B3LYP predicts that CuN3 (cuprous azide) (space group #88) has a volume of 24.3 Å^3/atom.

HSEsol predicts that Th3Si2 (space group #127) has a volume of 25.1 Å^3/atom. When it is measured, the volume is 25.50 Å³/atom (diffraction).